First-principles data

trigermanium tetranitride (Ge3N4) (space group I-43d, #220) by PBE (remark: without LO-TO splitting) => top optical phonon 811 cm-1; vs experimental value: Ge3N4 (Fd-3m): highest zone-centre phonon = 856 cm⁻¹ (powder, Raman spectroscopy)
copper monoxide (CuO) (space group P42/mmc, #131) by revPBE => density of states within about 0.2 eV of the Fermi level 0.570 states/eV per atom, mean Fermi velocity 2.891 10⁵ m/s
gallium monoarsenide (GaAs) (space group Fm-3m, #225), lattice fixed to that of InAs by PBEsol => density of states within about 0.2 eV of the Fermi level 0.721 states/eV per atom, mean Fermi velocity 8.317 10⁵ m/s
BaSrF2I2 (space group R-3m, #166) by PBEsol => calculated smallest direct gap 2.544 eV
boron monophosphide (BP) (space group P-6m2, #187) by LDA => energy of formation 0.0 eV/atom; vs experimental value: BP (cubic, F-43m): formation enthalpy = -27.6 kcal/mol (298 K)
PdAu (space group R-3m, #166), under biaxial strain of +1.6% in the (0001) plane by PBEsol => lattice constant a 2.863 Å, lattice constant c 13.51 Å, density 15.76 g/cm³, mean distance to the nearest neighbour 2.793 Å, shortest distance from Pd to its first shell of neighbours 2.793 Å, longest distance from Pd to its first shell of neighbours 2.863 Å
lanthanum yttriate (LaYO3) (space group P3m1, #156) by rev-vdW-DF2 => volume 15 Å³/atom
TiNb2N3 (space group I4/mmm) by PET-OMat-S (machine-learned potential) => lowest optical phonon at the zone centre (negative if imaginary) 96.49 cm⁻¹
TiHf2NbC4 (space group C2/m, #12) by PBEsol => density of states within about 0.2 eV of the Fermi level 0.235 states/eV per atom
ScSbSeTe2 (space group P21/m), -4.5% biaxial strain in the (001) plane, other dimensions held by r2SCAN+D3(BJ) (remark: doubtful) => mean electron mass 0.62 m_e
SiSn (space group Amm2, #38) by PBEsol (remark: doubtful: it includes the strain energy of another functional's geometry) => energy of formation 0.3 eV/atom
La2CoIn5Ga5 (space group I-4m2), -0.5% biaxial strain in the (100) plane by r2SCAN => density of states within about 0.4 eV of the Fermi level 0.299 states/eV per atom, energy relative to the unstrained cell 0.242 meV/atom, mean in-plane stress, positive in tension -0.442 GPa
Ti3WIrCu5 (space group Amm2, #38), at 8 GPa by WC => density of states within about 0.2 eV of the Fermi level 0.673 states/eV per atom
cubic perovskite cesium trifluorostannate by PBEsol => calculated smallest direct gap 1.367 eV
Ge2SSe (space group P4/mmm, #123) by LDA => energy of formation -0.3 eV/atom
SnSi5C6 (space group P3m1, #156), at 1.5 GPa by PBEsol (remark: without LO-TO splitting) => top optical phonon 941 cm-1
LaIBr (space group P-3m1, #164), P-3m1 ordering, 25% unlike pairs by MACE-MPA-0 (machine-learned potential) (remark: doubtful: it includes the strain energy of another functional's geometry) => energy of formation -1.8 eV/atom
Sc2GaN3 (space group P-3m1, #164), under biaxial strain of -1% in the (0001) plane by PET-OMAD-S (machine-learned potential) => energy relative to the unstrained cell 3.305 meV/atom, mean in-plane stress, positive in tension -5.098 GPa
MnCo2TiO6 (space group R3, #146) by PBE => net moment 0.3 μB/atom
ScInN2 (space group Pna21, #33) by PET-OMAD-S (machine-learned potential) => volume 15 Å³/atom
CaCo2O4 (space group Pnma, #62) by PBEsol => energy of formation -1.7 eV/atom
Ta3Nb3C4N2 (space group Pm, #6) by PBE => volume 12 Å³/atom
AlNO4 (space group I-4, #82) by PBEsol => shear modulus (Hill average) 27.13 GPa, Young's modulus (Hill average) 69.14 GPa, elastic constant C11 100.4 GPa, elastic constant C12 10.81 GPa, elastic constant C13 42.96 GPa
silicon(IV) oxide (SiO2) (space group Ima2, #46), under biaxial strain of +1.5% in the (100) plane by PBEsol => volume 18 Å³/atom; vs experimental value: unstrained SiO2 (P3121): volume = 12.56 Å³/atom (diffraction)
SiGe (space group I-4m2, #119) by Tersoff (force field) => volume 21 Å³/atom
AlH3 (space group R-3c) by MACE-MPA-0 (machine-learned potential) => lowest optical phonon at the zone centre (negative if imaginary) 340.5 cm⁻¹
YAg2 (space group I4/mmm, #139), lattice fixed to that of ScAg2 by PET-OMAD-S (machine-learned potential) => lowest optical phonon at the zone centre (negative if imaginary) 148.4 cm⁻¹
Nb2TiC (space group P63/mmc) by PET-OMat-S (machine-learned potential) => elastic constant C11 167.9 GPa, elastic constant C12 231.6 GPa, elastic constant C13 85.08 GPa, elastic constant C33 266.4 GPa, elastic constant C44 25.99 GPa
InAlSb2 (space group P3m1) by r2SCAN => lowest optical phonon at the zone centre (negative if imaginary) 39.92 cm⁻¹
MgHgS2 (space group R3m, #160) by r2SCAN+rVV10 => energy of formation -0.8 eV/atom
In2SeS, freestanding sheet by PBE (remark: doubtful) => electron affinity 4.7 eV
In3GaSe3S (space group P3m1, #156), under biaxial strain of -3% in the (0001) plane by PET-MAD-S 1.6+D3(BJ) (machine-learned potential) => lowest optical phonon at the zone centre (negative if imaginary) 19.01 cm⁻¹